DFT results

[PBE] NiAs2 (space group No. 15): energy of formation = -0.11 eV per atom
[PET-OMat-S (machine-learned potential)] Ni6AuHg (space group No. 187): energy of formation = 0.15 eV per atom
[revPBE] TiNbCo4 (space group No. 216) (remark: doubtful: the cell isn't fully relaxed): energy of formation = -0.21 eV per atom
[PET-MAD-S 1.6 (machine-learned potential)] WP (space group No. 186): energy of formation = 0.17 eV per atom
[PBE] SnPb2CGe2 (space group No. 156): energy of formation = 0.71 eV per atom
[PET-OMAD-S (machine-learned potential)] YNb (space group No. 166): energy of formation = 0.49 eV per atom
[RPBE] Ru2PtNi (space group No. 12) (remark: doubtful: it includes the strain energy of another functional's geometry): energy of formation = 0.10 eV per atom
[PBE] PdNi3SiGe3 (space group No. 6) (remark: doubtful: it includes the strain energy of another functional's geometry): energy of formation = -0.31 eV per atom
[PBEsol] CoNi2Si6 (space group No. 71): energy of formation = -0.52 eV per atom
[PBEsol] PbSrFeBiO6 (space group F-43m) (remark: not the ground state): energy of formation = -1.52 eV per atom
[PBEsol] ordered Ta0.5Nb0.5P (space group No. 156): energy of formation = -0.14 eV per atom
[PBE] SnBiSbTe4 (space group No. 119): energy of formation = -0.10 eV per atom
[r²SCAN] Y2InP3 (space group P-6m2) (remark: doubtful: it includes the strain energy of another functional's geometry): energy of formation = -1.09 eV per atom
[PBEsol] CuZn2CdO4 (space group Pm): energy of formation = -1.05 eV per atom
[PBEsol] ZrPtNi2Si4 (space group No. 6): energy of formation = -0.60 eV per atom
[PBE+U] CaFeCO4 (space group No. 66): energy of formation = -2.25 eV per atom
[PBE] Ti4Ta3VC8 (space group No. 12): energy of formation = -0.78 eV per atom
[PBE] LiInPb2O6 (space group No. 25) (remark: doubtful: it includes the strain energy of another functional's geometry): energy of formation = -0.95 eV per atom
[r²SCAN] VTaSe4 (space group No. 187), spin-polarized, FM (remark: doubtful: it includes the strain energy of another functional's geometry): energy of formation = -0.87 eV per atom
[PBEsol] GaNbS2Se2 (space group No. 6) (remark: doubtful: it includes the strain energy of another functional's geometry): energy of formation = -0.61 eV per atom
[r²SCAN] SnSi5Ge6 (space group No. 25) (remark: doubtful: it includes the strain energy of another functional's geometry): energy of formation = 0.04 eV per atom
[LDA] Y2Sc3N5 (space group C2/m) (remark: doubtful: it includes the strain energy of another functional's geometry): energy of formation = -2.24 eV per atom
[LDA] B2NAs (space group No. 160) (remark: doubtful: it includes the strain energy of another functional's geometry): energy of formation = 0.00 eV per atom
[PBEsol] K2NaGaCl6 (space group Fm-3m): energy of formation = -1.65 eV per atom
[SevenNet-l3i5 (machine-learned potential)] Cd2Bi2Te5 (space group No. 164) (remark: doubtful: it includes the strain energy of another functional's geometry): energy of formation = -0.23 eV per atom
[PBEsol] MoB4 (space group No. 71): energy of formation = -0.21 eV per atom
[PET-MAD-S 1.6+D3(BJ) (machine-learned potential)] willemite-II Si3N4 (space group I-43d): energy of formation = -1.28 eV per atom [observed: Si3N4 (P63): formation enthalpy -828 kJ/mol (powder, 298.15 K, fluorine combustion calorimetry)]
[MACE-MPA-0 (machine-learned potential)] HfNbN2 (space group No. 59): energy of formation = -1.46 eV per atom
[PBE] InGaNSb (space group No. 8): energy of formation = 0.38 eV per atom
[LDA] MoSnS4 (space group No. 164) (remark: doubtful: it includes the strain energy of another functional's geometry): energy of formation = -0.55 eV per atom
[SevenNet-l3i5 (machine-learned potential)] Mn3FeP4 (space group Pm): energy of formation = -0.65 eV per atom
[MACE-MPA-0 (machine-learned potential)] Si3Ge3P8 (space group Pm): energy of formation = 0.09 eV per atom